DFT (r2SCAN) predicts that CrPt5 (P-62m) (remark: not the ground state; without LO-TO splitting) has a highest-frequency Γ mode without LO–TO splitting of 193 cm^-1. hybrid DFT (HSE06) predicts that LaPd4Al3 (#166) (remark: without LO-TO splitting) has a highest-frequency Γ mode without LO–TO splitting of 331 cm^-1. DFT (PBEsol) gives chalcopyrite MgSiN2 (remark: without LO-TO splitting) a highest-frequency Γ mode without LO–TO splitting of 866 cm^-1. As measured, MgSiN2 (wurtzite-derived orthorhombic, Pna21) has a highest zone-centre phonon of 1026 cm⁻¹ (powder, Raman). r2SCAN+D3(BJ) gives LuSbBr6 (C2) (remark: without LO-TO splitting) a highest-frequency Γ mode without LO–TO splitting of 191 cm^-1. PET-OMat-S+D3(BJ) (machine-learned potential) gives zincblende BeO (remark: without LO-TO splitting) a highest-frequency Γ mode without LO–TO splitting of 718 cm^-1. Measurements on BeO (bromellite, P63mc) find a highest zone-centre phonon of 1097 cm⁻¹ (Raman). PET-OMAD-S (machine-learned potential) gives InAl3N3As (#6) (pressure: 8 GPa) (remark: without LO-TO splitting) a highest-frequency Γ mode without LO–TO splitting of 757 cm^-1. DFT (PBEsol) predicts that In6N2P3As (#156) (remark: without LO-TO splitting) has a highest-frequency Γ mode without LO–TO splitting of 513 cm^-1. DFT (PBEsol) predicts that CsBeBrCl2 (#9) (-1.2% strain applied along the [100] axis) (remark: without LO-TO splitting) has a highest-frequency Γ mode without LO–TO splitting of 602 cm^-1. DFT (r2SCAN) predicts that Sc5AgS8 (F-43m) (remark: without LO-TO splitting) has a highest-frequency Γ mode without LO–TO splitting of 374 cm^-1. DFT (PBEsol) gives TaMoVCrC2 (#99) (remark: without LO-TO splitting) a highest-frequency Γ mode without LO–TO splitting of 716 cm^-1. DFT (PBEsol) gives ZnAl2SeTe3 (#1) (-0.75% strain applied along the [001] axis) (remark: without LO-TO splitting) a highest-frequency Γ mode without LO–TO splitting of 344 cm^-1. N12 gives CoAuP (#129) (remark: doubtful: it relaxed to a cell whose proportions differ from the given one's by over 8%; without LO-TO splitting) a highest-frequency Γ mode without LO–TO splitting of 387 cm^-1. CHGNet 0.3.0 (machine-learned potential) predicts that AlBNP (#25) ((010) in-plane biaxial strain of -3%) (remark: doubtful: it relaxed to a cell whose proportions differ from the given one's by over 8%; without LO-TO splitting) has a highest-frequency Γ mode without LO–TO splitting of 708 cm^-1. PET-OMat-S (machine-learned potential) predicts that Sc2C (#164) ((0001) in-plane biaxial strain of -0.5%) (remark: without LO-TO splitting) has a highest-frequency Γ mode without LO–TO splitting of 458 cm^-1. HISS gives TiRhAl5 (P4/mmm) (remark: without LO-TO splitting) a highest-frequency Γ mode without LO–TO splitting of 368 cm^-1. DFT (r2SCAN) predicts that ordered In0.25Ga0.75P0.25Sb0.75 (#156) (-3% strain applied along the [1-100] axis) (remark: without LO-TO splitting) has a highest-frequency Γ mode without LO–TO splitting of 321 cm^-1. SevenNet-0 (machine-learned potential) gives Ru3Al2Si (P4/mmm) (remark: without LO-TO splitting) a highest-frequency Γ mode without LO–TO splitting of 330 cm^-1. DFT (PBEsol) predicts that AuCa (#63) (remark: without LO-TO splitting) has a highest-frequency Γ mode without LO–TO splitting of 194 cm^-1. DFT (PBEsol) predicts that La2TiTe (#166) (remark: not the ground state; without LO-TO splitting) has a highest-frequency Γ mode without LO–TO splitting of 179 cm^-1. DFT (PBEsol) predicts that BaTiNb2O8 (#164) (-1.5% strain applied along the [11-20] axis) (remark: without LO-TO splitting) has a highest-frequency Γ mode without LO–TO splitting of 952 cm^-1. PET-OMat-S (machine-learned potential) gives HgGa4P4Te (#160) ((0001) in-plane biaxial strain of -3.6%) (remark: without LO-TO splitting) a highest-frequency Γ mode without LO–TO splitting of 372 cm^-1. hybrid DFT (HSE06) predicts that ScLiZnAl (#216) (remark: without LO-TO splitting) has a highest-frequency Γ mode without LO–TO splitting of 406 cm^-1. SevenNet-l3i5 (machine-learned potential) gives HfSiO4 (#141) ((110) in-plane biaxial strain of -2%) (remark: without LO-TO splitting) a highest-frequency Γ mode without LO–TO splitting of 994 cm^-1. In experiments on unstrained HfSiO4 (I41/amd), the highest zone-centre phonon is 1022 cm⁻¹ (powder, Raman spectroscopy). DFT (r2SCAN) predicts that ordered Sn0.25Si0.75 (#164) (+3% strain applied along the [0001] axis) (remark: without LO-TO splitting) has a highest-frequency Γ mode without LO–TO splitting of 456 cm^-1. DFT (PBEsol) gives BaAuO2 (#12) (remark: without LO-TO splitting) a highest-frequency Γ mode without LO–TO splitting of 589 cm^-1. DFT (PBEsol) gives Cs2CaCdSb2 (P-4m2) (remark: without LO-TO splitting) a highest-frequency Γ mode without LO–TO splitting of 201 cm^-1. DFT (PBEsol) predicts that RbKScF5 (#47) (constrained to the RbKAlF5 lattice) (remark: without LO-TO splitting) has a highest-frequency Γ mode without LO–TO splitting of 818 cm^-1. DFT (r2SCAN) predicts that MnOsAl (P4/nmm) (+2% uniaxial strain along [100], other dimensions held) (remark: without LO-TO splitting) has a highest-frequency Γ mode without LO–TO splitting of 380 cm^-1. DFT (PBEsol) gives Sr2CuO2Br (#166) (remark: without LO-TO splitting) a highest-frequency Γ mode without LO–TO splitting of 645 cm^-1. PET-OMat-S (machine-learned potential) gives ordered Al1.5Ga0.5SbBi (#42) (-3% strain applied along the [010] axis) (remark: without LO-TO splitting) a highest-frequency Γ mode without LO–TO splitting of 311 cm^-1. DFT (r2SCAN) gives Cs2NaNbSe4 (#121) (remark: without LO-TO splitting) a highest-frequency Γ mode without LO–TO splitting of 312 cm^-1. hybrid DFT (HSE06) gives Ti2Tl (#139) (remark: without LO-TO splitting) a highest-frequency Γ mode without LO–TO splitting of 277 cm^-1.